Crystal  Symmetry  System  Method  Remark  Result  observed
TaW2Mo(001) slab  C2/c  9.0 Å film  DFT-PBEsol  -  specific surface energy 3.22 J/m²  -
fluorite-type CoSi2(111) slab  -  6.2 Å film  SevenNet-0 (machine-learned potential)  -  specific surface energy 0.95 J/m²  -
Fe3Ni2  R-3m  -  DFT-r2SCAN  -  magnetization M 1.99 μB per atom  Fe0.6Ni0.4 (alloy, Fm-3m): saturation moment per atom 1.8 μB (experimental value quoted from Swartzendruber et al.)
MoPI  P63mc  sheet, 2 layers  r²SCAN+rVV10  doubtful  work function φ 3.38 eV  -
CsSc3Au2Te6  C2/m  -  DFT (LDA)  -  V/N 28.8 Å³/atom  -
Sn2PbSi  R3m  -  DFT-PBEsol  -  lattice parameter a 4.500 Å; lattice parameter c 22.10 Å; mass density 6.075 g/cm³; average distance from each atom to its closest neighbor 2.677 Å; minimum nearest-neighbour distance 2.592 Å  -
monoclinic Ga2O3(110) slab  -  12.0 Å film  DFT-PBE  -  slab thickness d between the centres of the outermost atoms 11.39 Å  -
2H-WSSe  -  isolated sheet, 3 layers  PBE+D3(BJ)  -  cleavage energy E_cl 0.66 J/m²  -
ordered In0.25Ga0.75Te0.25Se0.75  P3m1  neutral vacant Ga site (site 3 of 3), under +2% of biaxial strain in the (0001) plane (on the ordered crystal's own axes), 32-atom cell  PBE+D3(BJ)  -  calculated HOMO-LUMO gap 0.000 eV  -
t-HfO2(100) slab  -  3.6 Å film  DFT-PBEsol  -  average distance from each atom to its closest neighbor 1.981 Å; slab thickness d between the centres of the outermost atoms 1.883 Å; minimum nearest-neighbour distance 1.981 Å  -
W2Mo2Se7Te  Cm  -  r²SCAN+rVV10  -  lattice parameter a 27.24 Å; unit cell dimension b 3.333 Å; lattice parameter c 5.766 Å  -
fcc La(001) slab  Fm-3m  12.8 Å film  DFT (LDA)  doubtful: it includes the strain energy of another functional's geometry  specific surface energy 0.83 J/m²  -
Al2CS  R3m  (11-20) surface, 10.4 Å film  DFT-PBE  -  VBM depth below vacuum 4.75 eV  -
ordered Mg0.2Hg0.8S  I-4m2  -  PBE+D3(BJ)  -  calculated widest band gap in the vicinity of the Fermi level 0.293 eV; calculated HOMO-LUMO gap 0.293 eV  -
ordered HgTe0.25S0.75  P-43m  -  DFT-PBEsol  -  V/N 27.7 Å³/atom  -
ordered Sc0.5Al0.5N(110) slab  P4/mmm  19.3 Å film  r²SCAN+D3(BJ)-ATM  -  VBM depth below vacuum 3.73 eV  -